Simulation summary

When ordered Al₀.₅In₀.₅N (P4/mmm, #123) is calculated with GW (G₀W₀@PBE), the calculated band gap is 2.06 eV. As measured, Al0.5In0.5N (alloy, wurtzite, P63mc) has an optical gap of 2.56 eV (film, sputtered on sapphire, degenerate n-type 10^20-10^21 cm-3, Burstein-Moss shifted).
We ran vdW-DF-C09 on 2H-gallium antimonide (+1% biaxial strain parallel to (0001), zero out-of-plane strain) and found that its calculated band gap is 0.00 eV. When GaSb (P63mc) is measured, the band gap is 0.84 eV (nanostructure, monochromated valence EELS onset).
When La4N2O3 (P-6m2) (at 1.5 GPa) is calculated with PBE (remark: doubtful: the gap is so narrow that the bands may be crossed or inverted), the calculated band gap is 0.06 eV.
When Ni₃Pd (P6̄m2, #187) is calculated with PW91, the calculated band gap is 0.00 eV.
When Ga₃Sb₂As (Imm2, #44) is calculated with PBE+SOC (remark: doubtful: so small a gap may close between the k-points), the calculated band gap is 0.03 eV.
We ran PBE on SrReH9 (P63/mmc) and found that its calculated band gap is 3.69 eV.
When B1-MoN (Fm-3m) is calculated with optB88-vdW, the calculated band gap is 0.00 eV. Experimentally, MoN (Fm-3m) has a band gap of 0 eV (B1, a metal, no gap).
When CoNi₂Pd₂ (R3m, #160) (using the CoNi₂Cu₂ cell parameters) is calculated with r2SCAN, the calculated band gap is 0.00 eV.
When Ba₂ZrSnO₆ (P4/mmm, #123) ((110)-plane biaxial strain: -2.4%) is calculated with HSE06@PBE, the calculated band gap is 5.56 eV. In experiments on unstrained BaZr0.5Sn0.5O3 (alloy, Pm-3m), the band gap is 4.2 eV (UV-vis diffuse reflectance at room temperature).
When HfGeSi2N4O2 (P1) (on the lattice of TiGeSi2N4O2) is calculated with HSE06, the calculated band gap is 5.19 eV.
When RbK₅Cl₆ (C2/m, #12) ((100)-plane biaxial strain: +2.25%) is calculated with LDA, the calculated band gap is 4.64 eV.
When Hf₂ZrCr₂N₅ (I4/mmm, #139) is calculated with vdW-DF, the calculated band gap is 0.00 eV.